First-principles data

crystal & symmetry & case & method & V/N [A^3/atom] & measured \\
\hline
Hf2SnSiO8 & Cmm2 & - & r²SCAN & 11.1 & - \\
SrCuP & P63/mmc & - & HSEsol & 20.2 & - \\
niobium vanadium nitride NbVN2 & Pmc2_1 & - & SevenNet-0 (machine-learned potential) & 10.1 & - \\
dititanium trioxide (Ti2O3) & Immm & - & GFN1-xTB (tight binding) & 10.0 & Ti2O3 (R-3c): volume = 10.53 Å³/atom (diffraction) \\
Mg-Y compound Mg2Y & P6/mmm & - & MACE-MPA-0 (machine-learned potential) & 26.6 & Mg2Y (P63/mmc): volume = 25.47 Å³/atom (diffraction) \\
calcium rhodium zinc boride CaRh2Zn2B & P4/mmm & - & AM05 & 15.5 & - \\
Ca4N2ClI & P-6m2 & uniaxial strain ε = -3% along [11-20] & LDA & 19.2 & - \\
osmium monoboride (OsB) & P-6m2 & - & r²SCAN & 10.4 & - \\
W-Pd compound WPd3 & I4/mmm & uniaxial strain ε = +2% along [110] & PET-OMAD-S (machine-learned potential) & 14.6 & - \\
MgCdSc8Zr2 & I4/mmm & +0.8% biaxial strain in the (110) plane & r²SCAN+D3(BJ) & 23.5 & - \\
BaB2C2 & I4/mcm & - & PBEsol+D3(BJ) & 12.7 & - \\
Sn4Ge2SeS5 & Cm & - & LDA & 22.1 & - \\
diarsenic triselenide (As2Se3) & Pnma & - & r²SCAN+D3(BJ) & 24.8 & As2Se3 (P21/c): volume = 25.93 Å³/atom (diffraction) \\
Sr4SiGeO8 & F222 & - & SevenNet-0 (machine-learned potential) & 16.1 & - \\
Mg-Hf-Pt-Zn compound MgHfPtZn & F-43m & pressurized to 10 GPa & SevenNet-l3i5 (machine-learned potential) & 16.1 & - \\
TiNb2Si2C5 & P3m1 & - & r²SCAN & 12.4 & - \\